Task: estimate the r2SCAN result for Pt2Ag [P63/mmc].
Answer: calculated band-gap energy 0.00 eV

Q: What does r2SCAN+rVV10 give for Ba₃Bi₇K₄O₂₁ [R3, No. 146]?
A: The minimum principal-axis plasma energy ħω_p,min is 3.22 eV, the ratio of the two largest principal plasma energies (smaller/larger) is 1, the α_sol (flat surface) is 60 %, the daylight transmittance at a film thickness of 200 nm is 9 %, the plasmonic figure of merit −ε′/ε″ at 555 nm is 0.00 and the R at 555 nm is 10 %.

Q: What does Boltzmann equation in r2SCAN give for Cd₂OS [I4̄2d, No. 122]?
A: The relative coherence contribution to the lattice thermal conductivity at 300 K (BTE, r2SCAN) is 2.47 %, the ratio of maximum to minimum directional lattice thermal conductivity at 300 K from the Boltzmann transport equation with the r2SCAN functional is 1.09, the smallest eigenvalue of the κL tensor at 300 K (r2SCAN-BTE) is 4.96 W/m·K, the mean fractional phonon linewidth at T = 300 K from r²SCAN Boltzmann transport calculations is 1.26 % and the average κL (r2SCAN, 300 K) is 5.2 W/m·K.

Task: estimate the PBEsol result for WC-type NNb.
Answer: e-ph-limited resistivity at 300 K, minimised over current direction 27.55 μΩ cm, electrical resistivity anisotropy ratio (max/min) 1.40, resistivity due to phonon scattering at 77 K, calculated with Ziman's formula 2.02 μΩ cm, phonon-limited temperature coefficient of resistivity α (300 K) 0.511 % per K, τ_Drude(300 K) 56.9 fs and PBEsol plasma energy 1.68 eV
Measurements on NNb (Fm-3m) find a plasma energy of 9.15 eV (film, Drude-Lorentz fit to a published dielectric function).

Task: estimate the HSE06 result for GeNa₂S₃ [P2₁/c, No. 14].
Answer: calculated band-gap energy 3.64 eV

Task: estimate the r2SCAN result for N₂O₅Zr₄ [I4cm, No. 108].
Answer: r2SCAN-BTE κl ∥ a at 300 K 6.58 W/m·K, BTE-calculated b-direction phonon thermal conductivity κph at 300 K in r2SCAN 6.58 W/m·K, c-axis κ_lat at 300 K from first-principles Boltzmann transport (r²SCAN) 7.09 W/m·K, Λ at κ_cum/κL = 0.5 (r2SCAN phonon BTE, 300 K) 84.2 nm, κL (avg., isotopically pure, 300 K, r2SCAN-BTE) 6.77 W/m·K and r2SCAN BTE 4ph share of heat-carrying phonon scattering at T = 300 K 3.9 %

Q: What does rev-vdW-DF2 give for B₂OS₂ [P3̄m1, No. 164]?
A: The total magnetic moment per atom is 0.00 μB per atom.

Q: What does r2SCAN give for CaO₂Sr [R3̄m, No. 166]?
A: The D_calc is 4.30 g/cc, the E_hull (compound itself excluded from the hull) is 28 meV/atom and the cohesive energy of the solid is 5.46 eV/atom.

Task: estimate the r2SCAN result for CoN [F4̄3m, No. 216].
Answer: degree of current spin polarization (negative when minority-spin dominated) 0.00 %, ωp,min over all directions 4.88 eV, largest plasma energy ħω_p along any direction 4.88 eV, ρλ 9.3 10⁻¹⁶ Ω m², product of bulk resistivity and mean free path along the most favourable axis 9.3 10⁻¹⁶ Ω m² and product of bulk resistivity and mean free path along the least favourable axis 9.3 10⁻¹⁶ Ω m²

Q: What does r2SCAN give for a LaNaPb₂Se₅Sn(114) slab [P1, No. 1]?
A: The surface energy is 0.30 J/m2.

Q: What does isotropic Eliashberg theory in r2SCAN give for Cu₂InLa₂ [P4/mbm, No. 127]?
A: The Tc (isotropic Migdal–Eliashberg) is 2.2 K.

Q: What does r2SCAN+rVV10 give for Ba₂Bi₂Sn [Immm, No. 71]?
A: The D_calc is 7.16 g/cc, the E_hull (compound itself excluded from the hull) is 42 meV/atom, the cohesive energy of the solid is 3.48 eV/atom and the DOS at the Fermi level is 0.45 per eV per atom.

Task: estimate the r2SCAN result for AuGaTe₂ [Ibam, No. 72].
Answer: V/N 30.5 Å³/atom

Q: What does HSE06 give for HgO₈SmW₂ [P2₁/c, No. 14] (remark: 4f levels left out)?
A: The calculated band-gap energy is 3.89 eV.

Task: estimate the Boltzmann equation in PET-MAD, on a structure that the potential relaxed and DFT didn't result for IrO₂Rb [P6₃/mmc, No. 194] (temperature: 300).
Answer: average phonon thermal conductivity at 300 K from Boltzmann transport with an ML potential 44.62 W/m·K, largest principal value of the lattice thermal conductivity tensor at 300 K (machine learning interatomic potential, phonon BTE) 62.63 W/m·K, lowest directional lattice thermal conductivity at 300 K from the Boltzmann transport equation with a machine-learning interatomic potential 8.60 W/m·K, lattice thermal conductivity anisotropy ratio κ_max/κ_min at 300 K (BTE, machine-learned potential) 7.28, MLIP-BTE average κ_lat at 300 K with no isotope scattering 47.49 W/m·K and average fractional linewidth Γ/ω at T = 300 K from the phonon BTE with an ML potential 0.44 %

Q: What does r2SCAN+rVV10 give for a B₂F₇NO(100) slab [P2₁, No. 4]?
A: The surface energy is 0.16 J/m2.

Q: What does r2SCAN give for N₃Tb₄Y [R3̄m, No. 166] (remark: 4f moments left out)?
A: The maximum local moment m_max is 0.25 μB and the energy advantage of parallel spin alignment over the best alternative arrangement is -8.5 meV per magnetic atom.

Task: estimate the r2SCAN result for Ba₂Nb₇O₃₂Ta₈ [R3, No. 146].
Answer: E_form -3.00 eV/atom

Q: What does r2SCAN+U give for CuO₃Ti [P1, No. 1]?
A: The G-modulus is 93 GPa and the Young's modulus is 241 GPa.

Task: estimate the r2SCAN result for BaLa₂MnS₄Se [I4/mcm, No. 140].
Answer: D_calc 4.94 g/cc, E_hull (compound itself excluded from the hull) 2 meV/atom and cohesive energy of the solid 5.24 eV/atom

Task: estimate the r2SCAN result for O₇Sn₄ [P2₁/c, No. 14].
Answer: total magnetic moment per atom 0.00 μB per atom

Task: estimate the r2SCAN result for BPt [P6₃/mmc, No. 194].
Answer: V/N 11.0 Å³/atom
Experimentally, it has a volume of 9.91 Å³/atom (diffraction).

Task: estimate the r2SCAN result for a PdPt₂Ta(102) slab [Pmmn, No. 59].
Answer: surface energy 2.31 J/m2

Q: What does r2SCAN give for a GaOSc₄(041) slab [Cmcm, No. 63] (remark: perhaps lowered by a distortion)?
A: The surface energy is 1.21 J/m2.